formula	space group	case	functional	result	expt.
SiO<sub>2</sub>	No. 155	-	r2SCAN0	formation energy per atom -3.06 eV atom⁻¹	SiO2 (α-quartz, P3121): formation enthalpy -911 kJ/mol (298 K)
L12 HfPt3	Pm-3m	-	GGA-PBE	shear modulus G 111 GPa; E 286 GPa	-
V<sub>5</sub>Al<sub>3</sub>N	No. 193	-	r²SCAN	maximum magnetic moment on an individual atom 1.27 μ_B; magnetisation μ<sub>0M</sub> 0.00 T; magnitude of the spin polarisation P at the Fermi energy 0.0 %	-
PaPS	No. 65	spin-restricted	r2SCAN+rVV10	shear modulus G 68.5 GPa; E 173 GPa	-
Li8Cu2O5	I4/m	-	HSE	calculated energy gap 3.22 eV	-
Cs3PdH3	P4/mmm	-	r²SCAN	formation energy per atom -0.25 eV atom⁻¹	-
Y3BiSe6	P21/m	-	r2SCAN+D4	mean atomic volume 25.3 Å³ per atom	-
SrAlF5	P21/m	-	r²SCAN	crystal density 4.02 g/cm^3; crystal binding energy relative to isolated atoms 5.41 eV atom⁻¹	-
Cs<sub>2</sub>PdSe<sub>4</sub>	No. 53	-	r2SCAN+rVV10	calculated energy gap 0.91 eV	-
In<sub>2</sub>SiF<sub>6</sub>	No. 225	-	r²SCAN	magnetization M 0.00 μ_B/atom	-
Cr<sub>2</sub>SiO<sub>6</sub>	No. 136	-	r2SCAN+U	calculated energy gap 0.00 eV	-
Pd5InAs	P4/mmm	-	r²SCAN	mean atomic volume 16.2 Å³ per atom	-
Rb4RuH6	Im-3m	-	r2SCAN+rVV10	crystal density 2.86 g/cm^3; E<sub>hull</sub> (compound itself excluded from the hull) 96 meV atom⁻¹; crystal binding energy relative to isolated atoms 2.38 eV atom⁻¹; electronic density of states at the Fermi level N(E<sub>F</sub>) 0.19 per eV per atom	-
Cs2Ti2O5	R-3m	-	G0W0 with the Bethe-Salpeter equation (from r2SCAN)	calculated E<sub>g</sub>^opt (G0W0+BSE) 4.21 eV; lowest direct exciton energy (G0W0+BSE) 4.21 eV; calculated exciton binding energy included in the optical gap 1.55 eV	-
LaAuAl3	I4mm	-	r²SCAN	calculated energy gap 0.00 eV	band gap 0 eV (a metal, no gap)
HfOs	Pm-3m	-	GGA-PBE	bulk modulus K 223 GPa	-